HgZn7S6Te2 [P3m1, No. 156]
functional: DFT-PBEsol
polycrystalline shear modulus in the Voigt-Reuss-Hill approximation: 26.62 GPa
Hill-averaged Young's modulus: 70.29 GPa
elastic tensor component C11: 100.6 GPa
elastic tensor component C12: 49.87 GPa
elastic tensor component C13: 40.50 GPa
elastic tensor component C33: 125.0 GPa

MgZn3S4 [R3m, No. 160], on the lattice of MgZn3Se4
functional: r²SCAN+D3(BJ)
theoretical minimum direct band gap: 2.263 eV
expt.: Zn0.75Mg0.25S (alloy, P63mc): band gap 3.95 eV (film, 300 K, optical transmission)